First-principles data

## 2H ε-GaSe
LC-ωPBE results
calculated widest band gap in the vicinity of the Fermi level: 6.367 eV
calculated HOMO-LUMO energy gap ΔE_HL: 6.367 eV
measured: band gap 2.0 eV (300 K)

## Mg2ZrTiN4 (space group P2/m), neutral Zr vacancy, 48-atom cell
DFT (PBEsol) results
remark: doubtful: the moment doesn't fit the electron count, so bands are partly filled on this k-mesh
calculated widest band gap in the vicinity of the Fermi level: 0.899 eV
calculated HOMO-LUMO energy gap ΔE_HL: 0.000 eV

## hexagonal LiMnBO3, Zn(Li) defect, 1/6 substitution
HSE06 hybrid DFT results
remark: not the ground state; doubtful: the moment doesn't fit the electron count, so bands are partly filled on this k-mesh
calculated widest band gap in the vicinity of the Fermi level: 3.141 eV
calculated HOMO-LUMO energy gap ΔE_HL: 0.000 eV
total spin moment per cell: 30 Bohr magnetons
maximum local spin moment: 4.579 Bohr magnetons

## ordered AlP0.25As0.75 (space group Pm)
DD-RSH-CAM results
calculated widest band gap in the vicinity of the Fermi level: 2.364 eV
calculated HOMO-LUMO energy gap ΔE_HL: 2.364 eV